Within r2SCAN+rVV10, Ti2PdTe3Se3 (space group R3) (on the lattice of PdPt2Te3Se3) (remark: without LO-TO splitting) is found to have a highest phonon wavenumber at q = 0 (without LO–TO splitting) of 251 1/cm.
Al3GaO4 (space group P1) was studied in r2SCAN (remark: without LO-TO splitting), where its highest phonon wavenumber at q = 0 (without LO–TO splitting) equals 754 1/cm.
ordered LiMg$_{0.5}$Zn$_{0.5}$As (space group P$\bar{4}$m2) was studied in HSE06 (remark: without LO-TO splitting), where its highest phonon wavenumber at q = 0 (without LO–TO splitting) equals 408 1/cm.
Within PET-OMat-S (machine-learned potential), B20 NiSi (space group P2$_{1}$3) (+2.4% uniaxial strain along [111]) (remark: without LO-TO splitting) is found to have a highest phonon wavenumber at q = 0 (without LO–TO splitting) of 368 1/cm. When NiSi (Pnma) is measured, the highest zone-centre phonon is 398 cm⁻¹ (film, Raman scattering at room temperature).
Within r2SCAN, TlRbBi2S4 (space group C2) (on the lattice of CsRbBi2S4) (remark: without LO-TO splitting) is found to have a highest phonon wavenumber at q = 0 (without LO–TO splitting) of 302 1/cm.
ordered Mg$_{0.25}$Cd$_{0.5}$Zn$_{0.25}$Se (space group Pmm2) was studied in r2SCAN (remark: without LO-TO splitting), where its highest phonon wavenumber at q = 0 (without LO–TO splitting) equals 282 1/cm.
Within PBEsol, D022 Al$_{3}$V (+0.8% uniaxial strain along [100]) (remark: without LO-TO splitting) is found to have a highest phonon wavenumber at q = 0 (without LO–TO splitting) of 388 1/cm.
Within PBEsol, Al$_{2}$GaN$_{4}$Y (space group Pmm2) (remark: without LO-TO splitting) is found to have a highest phonon wavenumber at q = 0 (without LO–TO splitting) of 699 1/cm.
Within PBEsol, InLaO$_{3}$ (space group P6$_{3}$/mmc) (-1% uniaxial strain along [11-20]) (remark: without LO-TO splitting) is found to have a highest phonon wavenumber at q = 0 (without LO–TO splitting) of 618 1/cm.
OTi$_{6}$ (space group P$\bar{3}$1m) (+3.6% uniaxial strain along [0001]) was studied in GFN1-xTB (tight binding) (remark: without LO-TO splitting), where its highest phonon wavenumber at q = 0 (without LO–TO splitting) equals 303 1/cm.
hexagonal C40 Si$_{2}$Ti was studied in HSE06 (remark: without LO-TO splitting), where its highest phonon wavenumber at q = 0 (without LO–TO splitting) equals 398 1/cm.
AsO$_{8}$V$_{2}$Y (space group I$\bar{4}$m2) was studied in PBEsol (remark: without LO-TO splitting), where its highest phonon wavenumber at q = 0 (without LO–TO splitting) equals 915 1/cm.
Na$_{2}$Te$_{4}$TiTl$_{2}$ (space group C222) was studied in HSE06 (remark: without LO-TO splitting), where its highest phonon wavenumber at q = 0 (without LO–TO splitting) equals 293 1/cm.
LiRh2Ga (space group Fm-3m) was studied in PBEsol (remark: without LO-TO splitting), where its highest phonon wavenumber at q = 0 (without LO–TO splitting) equals 454 1/cm.
Within PBEsol, Ag$_{2}$GeSe$_{2}$Te (space group Cmc2$_{1}$) (remark: without LO-TO splitting) is found to have a highest phonon wavenumber at q = 0 (without LO–TO splitting) of 275 1/cm.
Within HSE06, Ca$_{4}$O$_{5}$Zn (space group I4) (+1.8% shear strain between [001] and [110]) (remark: without LO-TO splitting) is found to have a highest phonon wavenumber at q = 0 (without LO–TO splitting) of 455 1/cm.
Within r2SCAN, GeNNaO (space group Pmmn) (remark: without LO-TO splitting) is found to have a highest phonon wavenumber at q = 0 (without LO–TO splitting) of 695 1/cm.
Ba$_{3}$InO (space group Pm$\bar{3}$m) was studied in PBEsol (remark: without LO-TO splitting), where its highest phonon wavenumber at q = 0 (without LO–TO splitting) equals 146 1/cm.
Within r2SCAN, FeRuScTi (space group F$\bar{4}$3m) (remark: doubtful; without LO-TO splitting) is found to have a highest phonon wavenumber at q = 0 (without LO–TO splitting) of 282 1/cm.
AlGe$_{2}$Sb (space group I$\bar{4}$2d) (-0.8% biaxial strain in the (001) plane) was studied in CHGNet 0.3.0 (machine-learned potential) (remark: doubtful: it relaxed to a cell whose proportions differ from the given one's by over 8%; without LO-TO splitting), where its highest phonon wavenumber at q = 0 (without LO–TO splitting) equals 331 1/cm.
MnCoPtNi (space group Pmmm) (-1.5% biaxial strain in the (001) plane) was studied in PBEsol (remark: without LO-TO splitting), where its highest phonon wavenumber at q = 0 (without LO–TO splitting) equals 283 1/cm.
Cd4Zn3S5Te2 (space group R3m) (-0.5% biaxial strain in the (0001) plane) was studied in r2SCAN (remark: without LO-TO splitting), where its highest phonon wavenumber at q = 0 (without LO–TO splitting) equals 326 1/cm.
Within r2SCAN, ordered MgAs$_{0.5}$P$_{3.5}$ (space group P1) (-1% biaxial strain in the (001) plane) (remark: without LO-TO splitting) is found to have a highest phonon wavenumber at q = 0 (without LO–TO splitting) of 484 1/cm.
GeO$_{4}$Sr$_{2}$ (space group P2$_{1}$/m) was studied in r2SCAN (remark: without LO-TO splitting), where its highest phonon wavenumber at q = 0 (without LO–TO splitting) equals 748 1/cm.